Computed values

PET-OMAD-S (machine-learned potential) run on cotunnite (PbCl2) in Pnma finished: mean atomic volume = 26 A^3/atom [measured: volume 25.91 Å³/atom (diffraction)]
DFT-PBE run on MgLiNiIn in I4̄m2, #119 finished: mean atomic volume = 16 A^3/atom
PET-OMat-S (machine-learned potential) run on Al₃InP₂As₂ in Pm, #6 finished: mean atomic volume = 23 A^3/atom
PET-OMAD-S (machine-learned potential) run on In3AsP2 in Cmc21 finished: mean atomic volume = 26 A^3/atom
DFT-PBE run on TiW₂ in Cmmm, #65 finished: mean atomic volume = 16 A^3/atom
Stillinger-Weber (force field) run on Cd₂ZnS₂Se in P3m1, #156 finished: mean atomic volume = 24 A^3/atom
PET-OMat-S (machine-learned potential) run on K₃Zn₂HgSb₃ in R32, #155 finished: mean atomic volume = 34 A^3/atom
PET-OMat-S (machine-learned potential) run on Ni₃Sn₄ in C2/m, #12 finished: mean atomic volume = 18 A^3/atom [measured: volume 17.86 Å³/atom (diffraction)]
SevenNet-l3i5+D3(BJ) (machine-learned potential) run on Mg₂SSe in R3m, #160 finished: mean atomic volume = 24 A^3/atom
MACE-MPA-0 (machine-learned potential) run on Na₂O₆IBr in P2₁, #4 finished: mean atomic volume = 16 A^3/atom
PET-OMAD-S (machine-learned potential) run on ZrTi2N3 in P-3m1 finished: mean atomic volume = 10 A^3/atom
PET-MAD-S 1.6 (machine-learned potential) run on HfZrB4 in Immm finished: mean atomic volume = 10 A^3/atom